r²SCAN predicts that Nb5Bi2Na7O21 [R-3] has a mean atomic volume of 13.2 A^3/atom.
r2SCAN+rVV10 predicts that GaAsO4 (gallium arsenate) [Imma] has a mean atomic volume of 10.2 A^3/atom. Experimentally, GaAsO4 (P3121) has a volume of 13.61 Å³/atom (173 K, diffraction).
r2SCAN+rVV10 predicts that YB3O6 [C2/c] has a mean atomic volume of 9.5 A^3/atom.
r²SCAN gives Ti5Zn2O12 [C2/m] a mean atomic volume of 11.4 A^3/atom.